Simulation summary

Hf2ZrCu (space group P4/mmm, #123) was studied in PBEsol, where its calculated VBM–CBM gap equals 0.00 eV.

BaCN2 (space group R-3m, #166) was studied in evGW0@r²SCAN, where its calculated minimum direct band gap equals 5.808 eV.

NaZnSeH (space group R-3m, #166) was studied in PBEsol, where its lowest zone-center optical phonon frequency (negative if imaginary) equals 48.62 1/cm, its mean high-frequency relative permittivity equals 5.226, its directionally averaged long-wavelength refractive index equals 2.286 and its refractive index difference ne − no equals -0.292.

Within PBEsol, MgZr3O (space group Pm-3m) is found to have a shear modulus (VRH average) of 30.41 GPa, a Hill-averaged Young's modulus of 84.47 GPa, a second-order elastic constant C11 of 158.0 GPa, a second-order elastic constant C12 of 110.6 GPa, a second-order elastic constant C44 of 35.97 GPa and a ν_VRH of 0.389.

Mg3CaO4 (space group Cmmm, #65) was studied in r²SCAN (remark: without LO-TO splitting), where its ω_max(Γ) equals 592 1/cm.

Within HISS, NbAl5 (space group R-3c, #167) is found to have a calculated VBM–CBM gap of 0.00 eV.

CrSnO2 (space group P6_3/mmc, #194) (-0.75% biaxial strain in the (11-20) plane) was studied in LDA, where its max. atomic spin moment ms equals 3.041 Bohr magnetons.

Within AM05+SOC, Mg4HfAg (space group P4/mmm, #123) is found to have an average volume per atom of 20.4 Å³ per atom.

Within WC, MgCd3Se3S (space group R3m) is found to have a CBM effective mass of 0.11 mₑ.

Experimentally, VNi3 (I4/mmm) has a volume of 11.31 Å³/atom (diffraction). D022 VNi3 (space group I4/mmm, #139) was studied in AM05, where its average volume per atom equals 10.7 Å³ per atom.

Ba4AsCl5 (space group Immm, #71) was studied in HSE06, where its calculated minimum direct band gap equals 2.288 eV.

CdAl4P4Te (space group R3m, #160) (+2% uniaxial strain along [11-20]) was studied in HISS, where its average volume per atom equals 22.7 Å³ per atom.

SnPb2ZnSeTe3 (space group Pm, #6) was studied in LDA, where its enthalpy of formation equals -0.30 eV/atom.

MnAl5 (space group P-62m, #189) (+1% biaxial strain in the (0001) plane) was studied in vdW-DF3-opt1 (remark: without LO-TO splitting), where its ω_max(Γ) equals 408 1/cm.

MgSe2 (space group R-3m, #166) (+1.2% biaxial strain in the (0001) plane) was studied in HSE06, where its average volume per atom equals 25.3 Å³ per atom.

Ca2OTe (space group I-42d, #122) was studied in HSE06 (remark: without LO-TO splitting), where its ω_max(Γ) equals 425 1/cm.